HSEsol predicts that chalcopyrite P2SiZn (I-42d) has a static dielectric constant of 10.6. As measured, it has a static permittivity of 11.52 (average over crystal directions). r2SCAN+U, with HSE06's ε∞ gives Ni3(BO3)2 (Pnnm) a static dielectric constant of 7.3. revPBE predicts that spinel Ga2O4Zn has a static dielectric constant of 12.4. Experiment gives it a static permittivity of 10.5 (microwave Hakki-Coleman resonator). r2SCANh predicts that zinc-blende BP (F-43m) has a static dielectric constant of 8.5. Measurements on it find a static permittivity of 11. BLYP predicts that tremolite (Ca2H2Mg5O24Si8) has a static dielectric constant of 7.2. Experimentally, it has a static permittivity of 7.6 (tremolite). r2SCAN0 predicts that Na2MoO4 (Fd-3m) has a static dielectric constant of 5.9. In the lab, it shows a static permittivity of 4.1 (ceramic, microwave, 13.394 GHz). B3LYP predicts that spinel Cr2O4Zn has a static dielectric constant of 9.7. HSEsol gives 3R-AlCuO2 a static dielectric constant of 8.3. Experiment gives it a static permittivity of 5.5 (single crystal, along c, polarized infrared reflectance).